Computed values

compound  space group  system  experimental value  functional  remark  result
HfTe₅  Cmcm  -  -  r2SCAN+rVV10  -  bulk modulus 25 GPa
orthorhombic LaScO3  Pnma  +2.4% biaxial strain in the (001) plane  unstrained LaScO3 (Pnma): band gap = 6.0 eV (onset of optical conductivity)  DFT-LDA  -  calculated band gap 3.9 eV
NaLaTiO₄  I4mm  -  -  DFT (PBEsol)  -  ρ 5.105 g/cc; mean nearest-neighbour (NN) spacing 2.057 Å; lattice parameter a 3.783 Å; unit-cell parameter c 12.45 Å; average nearest-neighbor distance at the 9-coordinate Na site 2.660 Å
ScIn₂AlO₆  R3  -  -  PET-OMat-S (machine-learned potential)  -  volume per atom 12 Å^3/atom
ZrTi₂N₃  Immm  ε_biax = +0.5% in the (001) plane  -  DFT (r2SCAN)  -  longest Zr–neighbour distance in the first coordination sphere 2.238 Å; perpendicular strain ε⊥ along the (001) normal -0.320 %
Fe₄Co  Fmmm  ε_biax = +1% in the (001) plane  -  DFT (PBEsol)  -  longest Co–neighbour distance in the first coordination sphere 2.449 Å; perpendicular strain ε⊥ along the (001) normal -0.779 %
WSSe  -  nanosheet  -  revPBE  doubtful  E_vac − E_CBM 3.3 eV
HgPdSi₂  Cmcm  -  -  rev-vdW-DF2  -  mean density of states in a window of roughly ±0.2 eV centred on EF 0.462 states/eV per atom
MnPSe₃  C2/m  -  -  rev-vdW-DF2  -  ρ 4.695 g/cc; mean nearest-neighbour (NN) spacing 2.323 Å; lattice parameter a 6.301 Å; lattice parameter b 10.92 Å; unit-cell parameter c 6.948 Å; cell angle beta (conventional cell) 107.2 degrees
GaAl2N3  Cmc21  -  -  DFT (PBEsol)  -  longest Ga–neighbour distance in the first coordination sphere 1.953 Å
Hf3Zr4C2N5  I4mm  -0.8% biaxial strain in the (001) plane  -  DFT (PBEsol)  -  volume per atom 12 Å^3/atom
HfPt₃Si₄  Pm  under uniaxial strain of +2.4% in the [100] direction  -  DFT (r2SCAN)  -  mean density of states in a window of roughly ±0.2 eV centred on EF 0.444 states/eV per atom; E(ε) − E(0) 3.974 meV atom⁻¹; uniaxial stress (+ tensile, − compressive) 3.252 GPa
Ir₃Pd  Pm3̄m  with the lattice vectors of Ni₃Pd  -  DFT-LDA  -  mean density of states in a window of roughly ±0.2 eV centred on EF 1.106 states/eV per atom
GaAlAsSb  P3m1  -  -  DFT (PBEsol)  -  volume per atom 26 Å^3/atom
La₃NbO₇  Cmcm  ε_biax = +1% in the (001) plane  La3NbO7 (Cmcm): a = 11.176, b = 7.639, c = 7.761 Å (polycrystal, X-ray diffraction, on the paper's own axes)  DFT (PBE)  -  lattice parameter a 11.31 Å; lattice parameter b 7.710 Å; unit-cell parameter c 7.777 Å; ρ 6.087 g/cc; mean nearest-neighbour (NN) spacing 2.177 Å; smallest first-neighbour distance of lanthanum 2.364 Å
Sb2Se3  -  sheet, -1% biaxial strain in its plane  -  DFT (PBE)  -  mean nearest-neighbour (NN) spacing 2.701 Å; separation of the outermost nuclei along the surface normal 5.984 Å; smallest first-neighbour distance of antimony 2.617 Å; longest Sb–neighbour distance in the first coordination sphere 3.069 Å